First-principles data

Al3 As2 P1 (space group P3m1) was studied in MACE-MPA-0 (machine-learned potential), where its elastic constant C44 equals 33.06 GPa.
Measurements on TiO2 (Pbca) find a = 9.19 Å (oP24, on the paper's own axes) and a density of 4.14 g/cm³ (brookite). Within DFT (PBE), brookite TiO2 (space group Pbca) is found to have a cell length a of 5.179 Å, a b lattice parameter of 9.264 Å, a lattice constant c of 5.505 Å, a density ρ of 4.017 g/cc, an average nearest-neighbor distance of 1.888 Å and a minimum distance from O to its nearest neighbors of 1.867 Å.
Within DFT (PBEsol), C2 Ge2 Si3 Zr1 (space group R3m) (10 GPa) is found to have an atomic volume of 14 Å³ per atom.
Al3 C5 Hf3 (space group P6_3/mmc) was studied in r2SCAN+SOC, where its atomic volume equals 12 Å³ per atom.
Within DFT (r2SCAN), B2 Mo5 Si1 (space group I4/mcm) is found to have a mean density of states in a window of roughly ±0.4 eV centred on EF of 0.590 states/eV per atom.
In experiments on unstrained Si3N4 (P31c), the volume is 10.49 Å³/atom (diffraction). alpha-Si3N4 (space group P31c) (+0.5% biaxial strain in the (0001) plane) was studied in PET-MAD-S 1.6 (machine-learned potential), where its atomic volume equals 11 Å³ per atom.
L10 NiFe (space group P4/mmm) (uniaxial strain ∥ [001]: +1.5%, transverse dimensions constant) was studied in EAM (force field) (remark: without LO-TO splitting), where its highest Γ-point phonon frequency equals 464 cm-1.
Experiment gives CaTiO3 (Pnma) a volume of 11.17 Å³/atom (diffraction). cubic perovskite CaTiO3 was studied in optB88-vdW, where its atomic volume equals 12 Å³ per atom.
Co1 Cr1 O3 (space group R32) was studied in DFT (PBE), where its largest atomic spin magnetic moment equals 2.543 μ_B.
Within DFT (PBEsol), TiV2NbO8 (space group Cmmm) (+2.4% biaxial strain in the (100) plane) is found to have a net spin moment of 0.2 μB per atom.
Ba2HfTiSe6 (space group P-3m1) (+3% uniaxial strain along [0001], other dimensions held) was studied in DFT (PBEsol), where its mean density of states in a window of roughly ±0.2 eV centred on EF equals 0.260 states/eV per atom, its E_strain equals 6.249 meV per atom and its uniaxial tensile stress (negative in compression) equals 2.586 GPa.
Within DFT (r2SCAN), Sn2ZnSe3 (space group P-3m1) is found to have a ΔEf of -0.4 eV atom⁻¹.